Calculated properties

MS0 predicts that InB<sub>2</sub>P<sub>2</sub>Sb in #156 has a volume of 18 Å³ per atom. r²SCAN predicts that magnesium selenide in #136 (+0.8% biaxial strain in the (100) plane) has a volume of 27 Å³ per atom. HSE06 predicts that Na<sub>4</sub>AgF<sub>4</sub>Br in #8 has a volume of 17 Å³ per atom. r²SCAN+D4 predicts that cadmium gallate in #111 (+2.4% biaxial strain in the (001) plane) has a volume of 14 Å³ per atom. LDA predicts that GaB<sub>2</sub>P<sub>2</sub>Sb in #156 has a volume of 16 Å³ per atom. r²SCAN+SOC predicts that copper germanium sulfide in #44 (-0.75% uniaxial strain along [010]) has a volume of 18 Å³ per atom. r²SCAN predicts that AgSbS in C2/m (at 3 GPa) has a volume of 23 Å³ per atom. r²SCAN gives Cs<sub>3</sub>PO<sub>2</sub>S<sub>2</sub> in #44 a volume of 30 Å³ per atom. HISS predicts that HgZn<sub>3</sub>S<sub>2</sub>Se<sub>2</sub> in #35 has a volume of 22 Å³ per atom. AM05 gives Mg<sub>3</sub>Pt<sub>2</sub>Au in #123 (-0.75% biaxial strain in the (110) plane) a volume of 16 Å³ per atom. r²SCAN predicts that stannite Cu<sub>2</sub>HgSnS<sub>4</sub> (+0.75% biaxial strain in the (001) plane) has a volume of 21 Å³ per atom. GGA-PBEsol predicts that TaRu<sub>5</sub>Si<sub>4</sub> in #123 (at 4 GPa) has a volume of 13 Å³ per atom. GGA-PBEsol predicts that TiSiO4 in Cmmm (at 10 GPa) has a volume of 9 Å³ per atom. SevenNet-l3i5 (machine-learned potential) predicts that Pd<sub>5</sub>Hf in #65 has a volume of 16 Å³ per atom. GGA-PBEsol predicts that NaAg<sub>3</sub>Br<sub>3</sub>I in #123 has a volume of 25 Å³ per atom. r²SCAN+D3(BJ) gives C3FN in P21/m a volume of 15 Å³ per atom. SevenNet-l3i5 (machine-learned potential) predicts that CaInI3 in Cmcm has a volume of 43 Å³ per atom. r²SCAN+D3(BJ) predicts that Sn<sub>3</sub>ZnO<sub>4</sub> in #38 (-2% biaxial strain in the (001) plane) has a volume of 17 Å³ per atom. GGA-PBEsol gives Al5P4Sb in I-4m2 a volume of 22 Å³ per atom. r²SCAN+rVV10 predicts that Cs<sub>3</sub>AuCl<sub>2</sub> in #139 has a volume of 43 Å³ per atom. r²SCAN+D3(BJ) predicts that BrF3 in Cmc21 has a volume of 15 Å³ per atom. Experimentally, BrF3 (Cmc21) has a volume of 16.07 Å³/atom (diffraction). r²SCAN predicts that Cd2BaP2 in I4/mmm has a volume of 25 Å³ per atom. LDA gives Zn<sub>2</sub>Si in #225 (+1% biaxial strain in the (001) plane) a volume of 16 Å³ per atom. GGA-PBEsol predicts that L12 Fe<sub>3</sub>Ga in #221 (-1% biaxial strain in the (001) plane) has a volume of 12 Å³ per atom. In experiments on unstrained Fe3Ga (Pm-3m), the volume is 12.45 Å³/atom (diffraction). HSE06 gives Ba<sub>4</sub>BiAsO<sub>8</sub> in #65 (-0.75% uniaxial strain along [100]) a volume of 17 Å³ per atom. mBEEF predicts that RuO2 in Pa-3 has a volume of 9 Å³ per atom. In the lab, RuO2 (P42/mnm) shows a volume of 10.45 Å³/atom (diffraction). HSE06+D3(BJ) predicts that NbSnS<sub>2</sub>Se<sub>2</sub> in #2 has a volume of 22 Å³ per atom. r²SCAN predicts that K<sub>4</sub>CdAs<sub>2</sub> in #166 (at 2 GPa) has a volume of 35 Å³ per atom. Experimentally, K4CdAs2 (R-3m) at ambient pressure has a volume of 38.42 Å³/atom (diffraction). r²SCAN gives dinickel boride in #140 (at 4.5 GPa) a volume of 8 Å³ per atom. In experiments on Ni2B (I4/mcm) at ambient pressure, the volume is 8.82 Å³/atom (diffraction). HSEsol+SOC gives Ti<sub>5</sub>Ni<sub>3</sub> in #123 a volume of 14 Å³ per atom. mBEEF gives Si7C in P-4m2 (-1.6% biaxial strain in the (110) plane) a volume of 17 Å³ per atom. LDA predicts that PbZn3TeSe3 in Pm has a volume of 25 Å³ per atom.